1. PbSnSe₂ [R3m, #160]: DFT (LDA) cell volume per atom 31.4 Å3/atom
2. LiAgGa₂O₄ [P3m1, #156], uniaxially strained by -1.2% along [0001]: PET-OMAD-S+D3(BJ) (machine-learned potential) cell volume per atom 11.6 Å3/atom
3. WRuIrCo [Pmmm, #47]: MACE-MPA-0 (machine-learned potential) cell volume per atom 13.6 Å3/atom
4. Ti2SiGe3 [C2], -1% uniaxial strain along [001]: DFT (r2SCAN) cell volume per atom 15.3 Å3/atom
5. bcc Ti: WC cell volume per atom 16.5 Å3/atom [expt.: volume 17.68 Å³/atom (298 K, diffraction)]
6. Mn₂NCl [R3̄m, #166]: DFT (r2SCAN) (remark: not the ground state; doubtful) cell volume per atom 14.6 Å3/atom
7. β-MnNi, +2.4% (110) biaxial strain: MEAM (force field) (remark: not the ground state) cell volume per atom 11.9 Å3/atom [expt.: unstrained MnNi (Pm-3m): volume 13.23 Å³/atom (diffraction)]
8. LaHfNO2 [Pmma]: MACE-MPA-0 (machine-learned potential) cell volume per atom 14.1 Å3/atom
9. In4GaAl2P7 [R3m], -1.5% uniaxial strain along [11-20]: DFT-PBE cell volume per atom 23.8 Å3/atom
10. Mn₂ZnS₃ [C2/m, #12], chemically ordered, C2/m: DFT-PBEsol (remark: not the ground state) cell volume per atom 15.7 Å3/atom
11. PtCo3CuAl3 [P4mm]: PET-OMat-S (machine-learned potential) cell volume per atom 12.2 Å3/atom
12. MoSeS [C2/m], +2% biaxial strain in the (100) plane: GFN1-xTB (tight binding) (remark: doubtful: it relaxed to a cell whose proportions differ from the given one's by over 8%) cell volume per atom 19.7 Å3/atom
13. Au₃Sn [P6̄m2, #187]: DFT-PBE cell volume per atom 19.8 Å3/atom
14. Mg2Ag3Zn [R-3m]: DFT-PBE cell volume per atom 18.8 Å3/atom
15. α-Zn3P2 [P42/nmc]: MACE-MPA-0+D3(BJ) (machine-learned potential) cell volume per atom 18.1 Å3/atom [expt.: volume 18.59 Å³/atom (diffraction)]
16. SnSi₃Ge₄ [P3m1, #156]: DFT-PBEsol cell volume per atom 23.0 Å3/atom